monoclinic CoPt$_2$RuSi$_4$ (Pm), at 4.5 GPa by DFT-PBEsol => volume per atom 13.3 Å³ per atom
orthorhombic WMo$_3$Se$_8$ (Pmm2) by rev-vdW-DF2 => volume per atom 20.5 Å³ per atom
w-BN, -1% uniaxial strain along [0001] by vdW-DF-cx => volume per atom 5.9 Å³ per atom; vs measured: unstrained BN (F-43m): volume 5.91 Å³/atom (diffraction)
monoclinic In$_2$Ga$_3$As$_5$ (C2), -3.6% uniaxial strain along [100] by SevenNet-l3i5 (machine-learned potential) => volume per atom 25.6 Å³ per atom
Sr3Zr3Co2Ni2 (Cm) by DFT-PBEsol => volume per atom 22.8 Å³ per atom
tetragonal Mn$_3$CuAs$_2$ (P4mm), +3.6% uniaxial strain along [110] by DFT-PBEsol => volume per atom 13.5 Å³ per atom
trigonal GaAl$_3$N$_4$ (P3m1) by DFT (LDA) => volume per atom 10.6 Å³ per atom
tetragonal Cu$_4$OCl$_2$ (I4/mmm), at 3 GPa by PET-OMat-S (machine-learned potential) => volume per atom 14.4 Å³ per atom
Cs2FCl (R-3m) by revPBE+D3(BJ) => volume per atom 35.8 Å³ per atom
CoNi3Si8 (P4/mmm), -1% biaxial strain in the (001) plane by GFN1-xTB (tight binding) => volume per atom 14.6 Å³ per atom
rhombohedral LaSbRu$_2$O$_6$ (R3) by DFT-PBEsol => volume per atom 11.9 Å³ per atom
orthorhombic PAsO$_4$ (Pnma) by DFT (LDA) => volume per atom 11.5 Å³ per atom; vs measured: volume 12.71 Å³/atom (diffraction)
trigonal HfZrTi$_2$Se$_8$ (P3m1) by r²SCAN+D3(BJ) => volume per atom 23.6 Å³ per atom
tetragonal Pb$_3$O$_2$Se (I4/mmm) by DFT-PBEsol => volume per atom 21.6 Å³ per atom
orthorhombic HfVSiGe (Pmm2) by PET-OMAD-S (machine-learned potential) => volume per atom 15.6 Å³ per atom
trigonal TaCrMoC$_3$ (P3m1) by DFT-PBEsol => volume per atom 9.9 Å³ per atom
monoclinic Pt$_5$Ni$_3$Ge$_2$Si$_6$ (Pm), -1.2% uniaxial strain along [100] by DFT-PBE => volume per atom 14.5 Å³ per atom
tetragonal SnBiSbTe$_4$ (I$\bar{4}$m2) by DFT (LDA) => volume per atom 33.5 Å³ per atom
triclinic In$_3$GaN$_4$ (P1), Cm order with 42% unlike pairs by DFT (r2SCAN) => volume per atom 14.5 Å³ per atom
tetragonal LiAu$_2$Sb$_2$ (I4/mmm) by DFT (r2SCAN) => volume per atom 25.0 Å³ per atom
orthorhombic In$_2$Al$_2$P$_3$Sb (Amm2), Imm2 order by DFT-PBEsol => volume per atom 24.8 Å³ per atom
rhombohedral Ni$_4$AgCuSn$_2$ (R$\bar{3}$m), +0.75% uniaxial strain along [0001] by PET-OMat-S (machine-learned potential) => volume per atom 14.1 Å³ per atom
trigonal VTa$_5$C$_6$ (P$\bar{3}$m1) by DFT-PBEsol => volume per atom 10.6 Å³ per atom
monoclinic In$_2$GaAlN$_4$ (Pc), -0.8% biaxial strain in the (001) plane by PET-OMat-S+D3(BJ) (machine-learned potential) => volume per atom 13.0 Å³ per atom
Ga3V3N8 (P-6), +1.5% uniaxial strain along [0001] by DFT-PBEsol => volume per atom 12.9 Å³ per atom
caesium magnesium bromide (P6_3/mmc) by DFT-PBE => volume per atom 35.8 Å³ per atom
tetragonal Li$_2$MnSnS$_4$ (I$\bar{4}$2m) by DFT-PBEsol => volume per atom 21.4 Å³ per atom
ZnGa6SiN8 (Pm) by DFT-PBEsol => volume per atom 11.1 Å³ per atom
tetragonal Cu$_3$PTe$_4$ (I$\bar{4}$2m), -1% biaxial strain in the (100) plane by DFT (r2SCAN) => volume per atom 25.4 Å³ per atom
TiO$_2$-II (Pbcn), -1.5% biaxial strain in the (010) plane by vdW-DF-cx => volume per atom 10.1 Å³ per atom; vs measured: unstrained TiO2 (P42/mnm): volume 10.38 Å³/atom (diffraction)
trigonal NbSn$_2$S$_3$Se$_3$ (P3m1), -1.5% biaxial strain in the (0001) plane by rev-vdW-DF2 => volume per atom 23.1 Å³ per atom
InAlPI (P4mm) by rev-vdW-DF2 => volume per atom 27.1 Å³ per atom